{"compound": "Mo₂ReS₃Se₃", "system": "2D sheet", "method": "LDA+SOC", "remark": "doubtful", "work function [eV]": 4.40}
{"compound": "Bi-I", "method": "PET-MAD-S 1.6 (machine-learned potential)", "volume [Å³/atom]": 36.8, "experiment": "volume 35.38 Å³/atom (diffraction)"}
{"compound": "Hf3Nb3C5", "space_group": "Cm", "method": "MACE-MPA-0 (machine-learned potential)", "shear modulus (Hill average) [GPa]": 143.5, "Young's modulus (Hill average) [GPa]": 358.8}
{"compound": "trigonal Au₂BiScO₄", "space_group": "P3̄m1", "system": "on the lattice of Au2BiGaO4", "method": "DFT-r2SCAN", "calculated smallest direct gap [eV]": 1.541}
{"compound": "tetragonal Mg₂CdZnO₄", "space_group": "P4/mmm", "method": "MACE-MPA-0 (machine-learned potential)", "shear modulus (Hill average) [GPa]": 68.67, "Young's modulus (Hill average) [GPa]": 178.0, "elastic constant C11 [GPa]": 221.7, "elastic constant C12 [GPa]": 110.3, "elastic constant C13 [GPa]": 108.0, "elastic constant C33 [GPa]": 215.3}
{"compound": "tetragonal Sr₂HfPbO₆", "space_group": "I4/m", "method": "DFT-PBE", "mean electron effective mass [m_e]": 0.42}
{"compound": "Sr2CaTi2O7", "space_group": "I4mm", "system": "+1.5% shear strain between [001] and [110]", "method": "DFT-PBE", "remark": "doubtful: the cells may differ in a second way, such as a distortion that only some of them made, so their differences needn't come from the stated change", "mean electron effective mass [m_e]": 0.65}
{"compound": "Tl2LiInCl6", "space_group": "P-3m1", "method": "DFT-PBEsol", "calculated smallest direct gap [eV]": 3.389}
{"compound": "Cs2CuInBr6", "space_group": "I4/mmm", "system": "+0.75% biaxial strain in the (110) plane", "method": "PBE+D3", "remark": "doubtful", "hole mass (harmonic mean over directions) [m_e]": 1.016}
{"compound": "beta′-AuZn", "system": "-2.4% biaxial strain in the (001) plane", "method": "DFT-PBEsol", "volume [Å³/atom]": 15.3, "experiment": "unstrained AuZn (Pm-3m): volume 15.58 Å³/atom (diffraction)"}
{"compound": "CSi5", "space_group": "Amm2", "method": "PET-MAD-S 1.6 (machine-learned potential)", "formation energy [eV/atom]": 0.30}
{"compound": "cubic Bi₂TiCoO₆", "space_group": "Fm3̄m", "method": "DFT-PBEsol", "volume [Å³/atom]": 11.2}
{"compound": "InAlGaAs3", "space_group": "Cm", "method": "DFT-PBE", "formation energy [eV/atom]": -0.33}
{"compound": "orthorhombic Cr₂MoO₆", "space_group": "Aea2", "method": "PBE+U", "formation energy [eV/atom]": -2.07}
{"compound": "monoclinic Ge₈S₃Se₄Te", "space_group": "Pm", "method": "rev-vdW-DF2", "calculated smallest direct gap [eV]": 0.709}
{"compound": "TaNbV2O10", "space_group": "Amm2", "system": "+2% biaxial strain in the (001) plane", "method": "DFT-PBE", "energy relative to the unstrained cell [meV/atom]": 6.029, "mean in-plane stress, positive in tension [GPa]": 3.325}
{"compound": "VCl₃", "system": "2D sheet, -1.2% biaxial strain in its plane", "method": "SevenNet-0 (machine-learned potential)", "energy relative to the unstrained cell [meV/atom]": 0.781, "mean in-plane stress, positive in tension [N/m]": -0.271}
{"compound": "monoclinic ZrWMo₂N₄", "space_group": "P2/m", "system": "at 4.5 GPa", "method": "DFT-r2SCAN", "volume [Å³/atom]": 10.4}
{"compound": "cubic LaAlO₃", "space_group": "Pm3̄m", "system": "+3% biaxial strain in the (111) plane", "method": "PBE+D3(BJ)", "volume [Å³/atom]": 11.3, "experiment": "unstrained LaAlO3 (Pm-3m): volume 11.08 Å³/atom (diffraction)"}
{"compound": "rhombohedral Na₂NbNO₆", "space_group": "R32", "method": "HSE06@PBE", "calculated band gap [eV]": 3.69}
{"compound": "orthorhombic-I HfO2", "space_group": "Pbca", "system": "-0.8% biaxial strain in the (100) plane", "method": "DFT-PBEsol", "volume [Å³/atom]": 11.2, "experiment": "unstrained HfO2 (Pbca): volume 11.04 Å³/atom (diffraction)"}
{"compound": "tetragonal Sr₃CuFe₂O₆", "space_group": "P4/mmm", "method": "DFT-PBEsol", "formation energy [eV/atom]": -1.95}
{"compound": "hexagonal MnFeBi", "space_group": "P6̄2m", "method": "DFT-PBEsol", "formation energy [eV/atom]": 0.57}
{"compound": "orthorhombic HfPtSi₂", "space_group": "Pmn2₁", "method": "DFT-PBE", "lattice constant a [Å]": 4.103, "lattice constant b [Å]": 5.770, "lattice constant c [Å]": 5.295, "density [g/cm³]": 11.38, "mean distance to the nearest neighbour [Å]": 2.596, "shortest distance from Pt to its first shell of neighbours [Å]": 2.540}
{"compound": "Ti2TaCo3Ge3", "space_group": "Amm2", "method": "DFT-PBE", "volume [Å³/atom]": 13.9}
{"compound": "orthorhombic SrSbBr", "space_group": "Fdd2", "method": "PET-MAD-S 1.6 (machine-learned potential)", "lowest optical phonon at the zone centre (negative if imaginary) [cm⁻¹]": 15.07}
{"compound": "orthorhombic Sr₄BiSb", "space_group": "Cmmm", "method": "rev-vdW-DF2", "calculated band gap [eV]": 0.00}
{"compound": "W₂Se₃S", "system": "2D sheet, +1% biaxial strain in its plane", "method": "HSE06@PBE", "electron affinity [eV]": 3.46}
{"compound": "tetragonal NaCuSe", "space_group": "P4/nmm", "system": "-1.2% uniaxial strain along [110]", "method": "DFT-PBEsol", "remark": "doubtful", "uniaxial stress, positive in tension [GPa]": -0.544}
{"compound": "trigonal MnZn₅O₆", "space_group": "P3m1", "system": "+3% uniaxial strain along [11-20], other dimensions held", "method": "DFT-PBE", "mean distance to the nearest neighbour [Å]": 2.028, "shortest distance from Mn to its first shell of neighbours [Å]": 2.050, "longest distance from Mn to its first shell of neighbours [Å]": 2.063}
{"compound": "Sr2ZrSnO6", "space_group": "P4/m", "method": "HSE06@PBE", "calculated band gap [eV]": 5.18}
{"compound": "monoclinic PtRu₃SiGe₃", "space_group": "Pm", "method": "SevenNet-l3i5 (machine-learned potential)", "volume [Å³/atom]": 15.1}